crystal, symmetry, method, theoretical band gap [eV], measured
stannic selenide (SnSe2), "R-3m, rhombohedral", rMS-RPBEl, 0.70, "SnSe2 (1T layered hexagonal (trigonal), P-3m1): band gap = 1.0 eV (optical absorption)"